Simulation summary

At the HSE06 level, PbI4 in R-3m, #166 shows a theoretical band gap of 1.63 eV.
According to r²SCAN, BeB2S4 in Pc has a theoretical band gap of 3.11 eV.
According to HSE06, SrGaCl3 in R3c, #161 has a theoretical band gap of 4.68 eV.
At the HSE06 level, CsNbO2F2 in P31m shows a theoretical band gap of 4.64 eV.
At the HSE06 level, Tl2GeI4 in P2_12_12, #18 shows a theoretical band gap of 2.64 eV.
At the r2SCAN+rVV10 level, Nb10O23I4 in Cmm2, #35 shows a theoretical band gap of 1.07 eV.
According to HSE06, Hg2As3Br in C2/c, #15 has a theoretical band gap of 1.46 eV.
At the HSE06+D3 level, ZrSe2S in P2_1/m, #11 shows a theoretical band gap of 1.09 eV.
According to r²SCAN, CaRh2B2 in Fddd, #70 has a theoretical band gap of 0.00 eV.
According to r²SCAN, CdZnSi2O6 in P21/c has a theoretical band gap of 3.43 eV.
At the G0W0 with spin-orbit coupling level, IrTe6I3 in R-3c, #167 shows a theoretical band gap of 1.19 eV.
According to HSE06, LiCuZrI6 in P3, #143 has a theoretical band gap of 2.23 eV.
At the r2SCAN+rVV10 level, LiTaN2 in I4_1/amd, #141 shows a theoretical band gap of 0.29 eV.
At the G0W0 with spin-orbit coupling level, NaAsSe2 in Pm, #6 shows a theoretical band gap of 0.73 eV. When NaAsSe2 (gamma, monoclinic Pc) is measured, the band gap is 1.87 eV (powder, 300 K, diffuse reflectance).
At the r2SCAN+rVV10 level, Ag2SnBr6 in P-31m, #162 shows a theoretical band gap of 1.13 eV.
At the GW (G0W0 from r2SCAN) level, NaAlSe2 in I-42d, #122 shows a theoretical band gap of 4.56 eV.